Computed values

Experiment gives RhGa3 (Cmc21) a volume of 15.56 Å³/atom (diffraction). RhGa3 in P42/mnm was studied in BLYP, where its volume per atom equals 19 Å3/atom. Experimentally, Dy3Ga5O12 (Ia-3d) has a = 12.32 Å (garnet). Within RPBE, dysprosium gallium garnet in Ia-3d is found to have an a of 12.528 Å.